* GdHO2 (P21/m, monoclinic): hybrid DFT (HSE06) calculated VBM–CBM gap 5.38 eV
* MgCdS2 (P3m1, trigonal), under biaxial strain of +2% in the (10-10) plane: DFT (PBEsol) V/N 24.1 A^3/atom
* B2 RhGa (Pm-3m): rev-vdW-DF2 E_form -0.65 eV/atom; vs measured: formation enthalpy -146 kJ/mol, or -0.759 eV per atom (give or take 0.024, by direct synthesis calorimetry)
* Hf2Ir2Co2InGa (P-4m2, tetragonal), ordering with P-4m2 symmetry, 100% of pairs unlike: DFT (r2SCAN) calculated VBM–CBM gap 0.00 eV
* Ga2AlAs3 (Cmc21, orthorhombic), -1.5% strain applied along the [100] axis: hybrid DFT (HSE06) V/N 22.7 A^3/atom
* K2PdF3Cl (Amm2, orthorhombic): DFT (LDA) (remark: doubtful: it includes the strain energy of another functional's geometry) E_form -2.11 eV/atom
* luzonite (Cu3AsS4), P = 1.5 GPa: DFT (r2SCAN) unit cell dimension a 5.227 Å, lattice constant c 10.41 Å, volumetric mass density 4.598 g/cm3, average nearest-neighbor distance 2.253 Å, shortest S nearest-neighbour distance 2.245 Å, largest S–ligand distance in the first coordination shell 2.284 Å; vs measured: Cu3AsS4 (famatinite, I-42m) at ambient pressure: a = 5.29, c = 10.465 Å; Cu3AsS4 (luzonite, I-42m) at ambient pressure: density 4.4 g/cm³
* C10H2CuF12O4 (P-1, triclinic): DD-r²SCANH net magnetic moment μ 0.03 μ_B/atom
* SiH4 (I-43m, cubic): rVV10 (remark: doubtful: two programs disagree under rVV10) V/N 12.7 A^3/atom
* MgB2GeO6 (R-3), +4.5% shear strain between [1-100] and [0001]: TPSS (remark: doubtful) electron band mass 1.09 m_e
* Hg3WN4 (I-42m, tetragonal), +2% strain applied along the [001] axis: DFT (r2SCAN) V/N 16.2 A^3/atom
* KCoO2 (P63/mmc, hexagonal): DFT (PBEsol) Debye temperature from elastic constants 614.1 K
* RbGaHf2O6 (P4/mmm), at 7.5 GPa: DFT (r2SCAN) unit cell dimension a 5.882 Å, lattice constant c 3.990 Å, volumetric mass density 7.314 g/cm3, average nearest-neighbor distance 2.042 Å, shortest Ga nearest-neighbour distance 1.899 Å, largest Ga–ligand distance in the first coordination shell 1.899 Å
* CdPbP2 (P-4m2, tetragonal): SevenNet-l3i5 (machine-learned potential) V/N 28.4 A^3/atom
* SrHSeBr (P63mc, hexagonal): DFT (PBEsol) electron band mass 0.43 m_e
* InAl5As4Bi2 (P3m1, trigonal): PET-OMAD-S (machine-learned potential) single-crystal elastic constant C44 20.31 GPa, Poisson's ratio from the Hill-averaged bulk and shear moduli 0.318, polycrystalline P-wave velocity 4.059 km s⁻¹, polycrystalline transverse sound velocity 2.096 km s⁻¹, Debye temperature from elastic constants 234.9 K
* ZnAl2S2TeSe (P1, triclinic): DFT (PBEsol) electron band mass 0.26 m_e
* RbRhS2 (R3m, rhombohedral): hybrid DFT (HSE06) V/N 21.0 A^3/atom
* Na4Si3Ge (Pmm2, orthorhombic), fixed Na4Ga3Ge cell: MS0 N(E) within ~0.2 eV of E_F 0.335 states/eV per atom
* Sr2SeI2 (R-3m, rhombohedral): r²SCAN+D3(BJ) hole conductivity effective mass (directional harmonic mean) 0.719 m_e, G_VRH 10.18 GPa, E_VRH 25.62 GPa, single-crystal elastic constant C11 42.26 GPa, single-crystal elastic constant C12 10.83 GPa
* WSi7C8 (P3m1, trigonal): TPSS N(E) within ~0.4 eV of E_F 0.121 states/eV per atom
* ZrPtGe (Pnma, orthorhombic), under biaxial strain of +1% in the (001) plane: DFT (PBEsol) N(E) within ~0.4 eV of E_F 0.300 states/eV per atom, E_strained − E_unstrained 3.110 meV atom⁻¹, average in-plane stress (tensile positive) 3.078 GPa
* BaAuZn2Ga (I4mm, tetragonal): DFT (r2SCAN) E_form -0.46 eV/atom
* Ga4Al3InAs6Sb2 (Cm): WC calculated minimum direct energy gap 0.236 eV
* C5H5FIN (P21/m, monoclinic): PET-MAD-S 1.6+D3(BJ) (machine-learned potential) (remark: doubtful: it relaxed to a cell whose proportions differ from the given one's by over 8%) bulk modulus B_0 10 GPa
* CH3F2NOS (P-1, triclinic), under biaxial strain of +1% in the (100) plane: r²SCAN+D3(BJ) calculated VBM–CBM gap 5.66 eV
* Cs2MgSnP2 (P-4m2, tetragonal): PET-OMat-S (machine-learned potential) lowest optical phonon frequency at Γ (imaginary shown as negative) 29.82 cm⁻¹
* MoNi7 (P-6m2, hexagonal), under biaxial strain of +0.5% in the (0001) plane: DFT (r2SCAN) unit cell dimension a 5.026 Å, lattice constant c 4.051 Å, volumetric mass density 9.498 g/cm3, average nearest-neighbor distance 2.483 Å, shortest Mo nearest-neighbour distance 2.505 Å, largest Mo–ligand distance in the first coordination shell 2.513 Å
* IrNi7 (Fm-3m, cubic), +3% strain applied along the [001] axis: DFT (PBEsol) V/N 11.0 A^3/atom
* Cr6InSi (Pm-3, cubic), under biaxial strain of +2% in the (001) plane: DFT (PBEsol) V/N 12.6 A^3/atom
* C2H6N4Se2 (P21/c, monoclinic), P = 3 GPa: HSE06+D3 lowest optical phonon frequency at Γ (imaginary shown as negative) 66.35 cm⁻¹
* Ca2AlGaN2 (P4mm, tetragonal), fixed Ca2InGaN2 cell: DFT (LDA) calculated VBM–CBM gap 0.00 eV